DFT results

We ran rSCAN on As₄Se₅ in P2₁/m and found that its calculated band gap is 1.44 eV. When the Ta-Nb-Pd compound TaNbPd in P4/nmm is calculated with hybrid DFT (HSE06), the calculated band gap is 0.00 eV. We ran r2SCAN+rVV10 on HfSn₄Se₉Te in P3m1 and found that its formation energy is -0.61 eV/atom. When α-PbO2-type GeO₂ in Pbcn is calculated with rigid-ion Morse (force field), the volume is 9.3 Å³/atom. Experiment gives GeO2 (P42/mnm) a volume of 9.22 Å³/atom (diffraction). When Mg2Si in Fm-3m is calculated with DFT-PBEsol (remark: doubtful: the gap is so narrow that the bands may be crossed or inverted), the calculated band gap is 0.11 eV. In the lab, Mg2Si (Fm-3m) shows a band gap of 0.77 eV (cubic). We ran DFT-PBEsol on 4H-ZnS ((0001)-plane biaxial strain: +2.4%) (remark: without LO-TO splitting) and found that its highest zone-center phonon is 329 cm-1. In experiments on unstrained ZnS (F-43m), the highest zone-centre phonon is 278 cm⁻¹ (at 16 K, by Raman scattering). When the magnesium cadmium mercury sulfide Mg₂Cd₂HgS₅ in Imm2 is calculated with DFT-PBEsol, the hole mass (harmonic mean over directions) is 0.417 m_e, the shear modulus (Hill average) is 17.26 GPa, the Young's modulus (Hill average) is 47.20 GPa, the Poisson's ratio (Hill average) is 0.367 and the longitudinal speed of sound in a polycrystal is 4.322 km/s. We ran HISS on the Mn-Zn-Sn compound MnZnSn in P4/nmm (with the lattice vectors of MnZnGe) and found that its lowest optical phonon at the zone centre (negative if imaginary) is 81.28 cm⁻¹. When Lu3ScS8 in P1 is calculated with DFT-PBEsol, the bulk modulus is 81 GPa. We ran HSE06+D3 on 2H-WS2 in P63/mmc and found that its volume is 17.9 Å³/atom. When it is measured, the volume is 17.68 Å³/atom (diffraction). We ran DFT-PBEsol on Ba2AuN in R3m and found that its calculated smallest direct gap is 0.904 eV. When Zr₂S₃Te in P3m1 is calculated with rVV10, the elastic constant C33 is 42.77 GPa, the elastic constant C44 is 9.54 GPa and the Poisson's ratio (Hill average) is 0.254. We ran DFT-PBEsol on Nb₂RhNiCu₂Al₂ in P4̄m2 and found that its density of states within about 0.2 eV of the Fermi level is 0.419 states/eV per atom, its shear modulus (Hill average) is 48.91 GPa, its Young's modulus (Hill average) is 135.1 GPa, its elastic constant C11 is 284.4 GPa, its elastic constant C12 is 105.9 GPa and its elastic constant C13 is 177.8 GPa. When the strontium silicide SrSi₂ in P6₃/mmc is calculated with OFR2, the formation energy is -0.38 eV/atom. In experiments on SrSi2 (I41/amd), the formation enthalpy is -120.9 kJ/mol (298 K, Knudsen effusion mass spectrometry and weight loss). We ran GFN1-xTB (tight binding) on Pb6CdSe7 in I4/mmm (-1% biaxial strain in the (110) plane) and found that its volume is 25.6 Å³/atom. We ran PET-OMAD-S (machine-learned potential) on MoSi2-type FeAl₂ in I4/mmm and found that its volume is 12.4 Å³/atom. We ran hybrid DFT (HSE06) on the platinum ruthenium nickel silicide PtRuNi₂Si₂ in P4mm and found that its bulk modulus is 246 GPa. When the strontium scandium fluoride SrScF₅ in P1̄ is calculated with HISS, the calculated band gap is 8.92 eV. When the indium gallium aluminum antimonide InGa₃AlSb₅ in R3m ((0001)-plane biaxial strain: +1%) is calculated with GAM (remark: without LO-TO splitting), the highest zone-center phonon is 290 cm-1. When the lead gallium aluminum sulfide PbGaAlS₄ in P4/nbm is calculated with MACE-MPA-0 (machine-learned potential), the volume is 24.0 Å³/atom. When Bi₂Te₂Se in P2₁/m is calculated with hybrid DFT (HSE06), the calculated smallest direct gap is 0.924 eV. As measured, Bi2Te2Se (tetradymite, rhombohedral, R-3m) has a band gap of 0.26 eV (powder, 300 K, diffuse reflectance FT-IR). We ran DFT-PBEsol on SmOsGe3 in I4mm (on the lattice of LaOsGe3) and found that its magnetic moment is 1.12 μB/atom. We ran AM05 on InGa3PSb3 in Pmm2 and found that its formation energy is -0.12 eV/atom. When GeSnS₃Se in Pm is calculated with DFT (LDA), the formation energy is -0.41 eV/atom.